DFT results

[GGA-PBE] low cristobalite (silica), +2% uniaxial strain along [110], other dimensions held: mean high-frequency relative permittivity = 2.198, orientationally averaged refractive index in the long-wavelength limit = 1.482 [measured: unstrained SiO2 (P41212): electronic permittivity 2.2 (along c); unstrained SiO2 (α-cristobalite, P41212): refractive index 1.484 (at 589.2 nm)]
[GGA-PBEsol] Ga2Te2S, sheet (remark: doubtful: it includes the strain energy of another functional's geometry): heat of formation = -0.20 eV/atom
[GGA-PBEsol] K2NiO2 (I4/mmm): magnetization M = 0.40 μB per atom
[GGA-PBE] cesium cadmium fluoride (Pm-3m) (remark: doubtful; without LO-TO splitting): highest phonon wavenumber at q = 0 (without LO–TO splitting) = 341 1/cm
[rVV10] WMo3Te8 (Imm2), -0.75% uniaxial strain along [001]: volume per atom = 26.5 Å3/atom
[GGA-PBEsol] MgCd4Zn3O8 (Pm), -2.4% uniaxial strain along [001] (remark: doubtful: the gap is so narrow that the bands may be inverted): hole conductivity effective mass (directional harmonic mean) = 0.235 m₀
[GGA-PBEsol] RhCoIr2 (C2/m) (remark: not the ground state): volume per atom = 13.1 Å3/atom
[PET-OMat-S+D3(BJ) (machine-learned potential)] zinc-blende cadmium telluride, +1.2% uniaxial strain along [110]: energy relative to the unstrained structure = 0.436 meV/atom, σ_uniaxial (tensile > 0) = 0.352 GPa